DFT results

According to HISS+SOC, LaNiAs₂ in P4/nmm has a DOS near EF (about ±0.2 eV) of 0.356 states/eV per atom.

According to r2SCAN meta-GGA, MgCd₂Zn₄Te₇ in R3m (at 1 GPa) has a mh* (harmonic average over directions) of 0.323 mₑ.

Experimentally, TlCuSe (P4/nmm) has a formation enthalpy of -81.37 kJ/mol (298 K, EMF of cells with a Cu+ solid electrolyte). At the r2SCAN meta-GGA level, TlCuSe in P63/mmc shows a formation energy of -0.3 eV per atom.

According to TASK, N in Immm has an electron effective mass m* of 1.70 mₑ.